Computed values

Calculations on Na2LiS3 (Amm2) with DFT-PBE yield a hole mass (harmonic mean over directions) of 0.914 m_e.
Calculations on KTlTiF6 (P3m1) with DFT-PBE yield a density of 4.527 g/cm³, a mean distance to the nearest neighbour of 2.135 Å, a lattice constant a of 5.942 Å, a lattice constant c of 4.863 Å, a mean distance from K to its 12 nearest neighbours of 3.032 Å and a mean distance from Tl to its 12 nearest neighbours of 3.034 Å.
With DFT-PBE, we obtain for a (11-20) slab of ordered CdS0.5Se0.5 (P3m1) (8.6 Å thick layer) a surface energy of 0.25 J/m².
Calculations on a (110) slab of Ta2ReRu (Fm-3m) (6.8 Å thick layer) with SevenNet-l3i5 (machine-learned potential) yield a surface energy of 2.19 J/m².
With DFT-PBEsol, we obtain for ordered Mg0.25Zn0.75O (Cm) a shortest distance between two atoms of 1.959 Å.
Calculations on an isolated sheet of Bi2Te3 (R-3m) (2 ML) with HSEsol yield a calculated band gap of 0.81 eV. Experiment gives Bi2Te3 (rhombohedral tetradymite, R-3m) a band gap of 0.14 eV (film, 10 layers, 300 K, ARPES).
With DFT-PBEsol, we obtain for a (001) slab of ZnWO4 (P2/c) (4.9 Å thick layer) an ionization energy of 7.87 eV.
With DFT (LDA), we obtain for a (110) slab of TiRu2Cu (P4/mmm) (4.3 Å thick layer) a density of states within about 0.2 eV of the Fermi level of 0.935 states/eV per atom.
With optB88-vdW, we obtain for ReSb4 (P-1) a density of states within about 0.2 eV of the Fermi level of 0.332 states/eV per atom.
Calculations on HfSnS2Te2 (Pm) with PBE+D3(BJ) yield a formation energy of -0.74 eV per atom.
With DFT-PBEsol, we obtain for the point defect Bi(Ge) in ordered Sn0.5Ge0.5O2 (Cmmm) (1-in-4 replacement) a lattice constant a of 6.627 Å, a lattice constant b of 6.646 Å, a lattice constant c of 3.129 Å, a mean distance from the doped site to its 6 nearest neighbours of 2.164 Å and a change in volume per atom of 6.554 %.
With DFT-PBE, we obtain for a (11-20) slab of W2MoN3 (P-6m2) (8.5 Å thick layer) a work function of 4.22 eV.